Calculated properties

Q: What does GGA-PBEsol give for Hf3ZrN4 (space group #25) (lattice fixed to that of Hf3TiN4)?
A: The bulk resistivity at room temperature is 12.2 μΩ-cm.

Task: estimate the GGA-PBEsol result for CuNiGaAl (space group P4mm).
Answer: bulk resistivity at room temperature 8.3 μΩ-cm

Q: What does r²SCAN give for Y2PtAg (space group #38)?
A: The bulk resistivity at room temperature is 20.3 μΩ-cm.

Q: What does r²SCAN give for HfNiTi2Si4 (space group #6)?
A: The bulk resistivity at room temperature is 84.8 μΩ-cm.

Q: What does r²SCAN give for ZrCo2P2 (space group #164)?
A: The bulk resistivity at room temperature is 39.2 μΩ-cm.

Q: What does r²SCAN give for ZrTiAu (space group I4mm)?
A: The bulk resistivity at room temperature is 27.1 μΩ-cm.

Q: What does r²SCAN give for CaLaCuGa (space group F-43m)?
A: The bulk resistivity at room temperature is 46.4 μΩ-cm.

Task: estimate the GGA-PBEsol result for TiVGe4 (space group #22).
Answer: bulk resistivity at room temperature 22.9 μΩ-cm

Q: What does r²SCAN give for LaTiCu2Ga (space group #119)?
A: The bulk resistivity at room temperature is 100.0 μΩ-cm.

Experimentally, unstrained RuAl (Pm-3m) has a resistivity of 14.3 μΩ cm (polycrystal, 300 K, van der Pauw).
Task: estimate the r²SCAN result for CsCl-type ruthenium aluminide (-3.6% strain applied along the [001] axis).
Answer: bulk resistivity at room temperature 6.5 μΩ-cm

Task: estimate the r²SCAN result for SrZn2AlGe (space group I4mm).
Answer: bulk resistivity at room temperature 17.4 μΩ-cm

Q: What does r²SCAN give for MoNi2Al (space group #194) (remark: doubtful)?
A: The bulk resistivity at room temperature is 166.8 μΩ-cm.